As measured, YTaO4 (P2/c) has a formation enthalpy of -2067 kJ/mol (M' monoclinic, powder, 298 K, oxide melt solution calorimetry with literature oxide enthalpies). When M'-YTaO4 (P2/c) is calculated with HSE06, the formation enthalpy is -3.40 eV per atom.

We ran r2SCAN on Er3GaS6 (#36) and found that its formation enthalpy is -2.01 eV per atom.

When LuHgSeBr (Cmcm) is calculated with r²SCAN+D4, the formation enthalpy is -1.53 eV per atom.

When NaBa2RuH5 (#107) is calculated with r2SCAN, the formation enthalpy is -0.46 eV per atom.

We ran r2SCAN on LiYRhSb (#216) and found that its formation enthalpy is -0.92 eV per atom.

When ScZrP (Pnma) is calculated with r2SCAN, the formation enthalpy is -1.15 eV per atom.

When In2(BF4)F (#2) is calculated with r2SCAN, the formation enthalpy is -2.50 eV per atom.

As measured, CuGaTe2 (I-42d) has a formation enthalpy of -168.2 kJ/mol. We ran HSE06 on chalcopyrite CuGaTe2 (I-42d) and found that its formation enthalpy is -0.43 eV per atom.

When La2C2I (#15) is calculated with r2SCAN, the formation enthalpy is -0.87 eV per atom.

We ran r²SCAN+rVV10 on Ba2MgH6 (P-3m1) and found that its formation enthalpy is -0.60 eV per atom.

When CaCuTeF (P4/nmm) is calculated with r²SCAN+rVV10, the formation enthalpy is -2.07 eV per atom.

When Ti3InN (Pm-3m) is calculated with PBE, the formation enthalpy is -0.86 eV per atom.

When Li7Pt4SnSb3 (#160) is calculated with r2SCAN, the formation enthalpy is -0.71 eV per atom.

We ran r²SCAN+rVV10 on CsInTe2 (I4/mcm) and found that its formation enthalpy is -0.92 eV per atom.

We ran rev-vdW-DF2 on Cs2AuCl4 (#2) and found that its formation enthalpy is -1.41 eV per atom.

We ran r²SCAN+rVV10 on Th2Sb3Se (#99) and found that its formation enthalpy is -1.22 eV per atom.

We ran PBEsol on Sc3Be4B4 (#139) and found that its formation enthalpy is -0.45 eV per atom.

We ran r2SCAN on Tl3BrCl2 (#164) and found that its formation enthalpy is -1.10 eV per atom.

We ran r2SCAN on YbSc2 (I4/mmm) and found that its formation enthalpy is 0.09 eV per atom.

When RbGa3 (#119) is calculated with r2SCAN, the formation enthalpy is -0.23 eV per atom.

When Ba3CuZnSb3 (#38) is calculated with r2SCAN, the formation enthalpy is -0.92 eV per atom.

We ran r2SCAN on Pb2VO2F5 (#2) and found that its formation enthalpy is -2.63 eV per atom.

We ran PBE on Cs4PbSe3 (#38) and found that its formation enthalpy is -0.91 eV per atom.

When K2NbO3Cl (#39) is calculated with r²SCAN+rVV10, the formation enthalpy is -2.58 eV per atom.

We ran r2SCAN on CsRbYF5 (#20) and found that its formation enthalpy is -3.72 eV per atom.

When Li3VF6 (lithium hexafluorovanadate(III)) (#33) is calculated with r²SCAN+U, the formation enthalpy is -3.20 eV per atom.

When PdCu2Al6 (#189) is calculated with r2SCAN, the formation enthalpy is -0.26 eV per atom.

When HgIn3 (#221) is calculated with r2SCAN, the formation enthalpy is 0.01 eV per atom.

We ran r2SCAN on SnBiPo (#129) and found that its formation enthalpy is -0.03 eV per atom.

We ran r2SCAN on CuGa5Se8 (#81) and found that its formation enthalpy is -0.66 eV per atom.

When Rb2Ga12Se13 (#1) is calculated with r²SCAN+rVV10, the formation enthalpy is -0.76 eV per atom.

In experiments on ZrO2 (P21/c), the formation enthalpy is -261.5 kcal/mol, or -3.78 eV/atom (monoclinic, 298 K). We ran vdW-DF3-opt2 on monoclinic zirconium dioxide (#14) and found that its formation enthalpy is -3.67 eV per atom.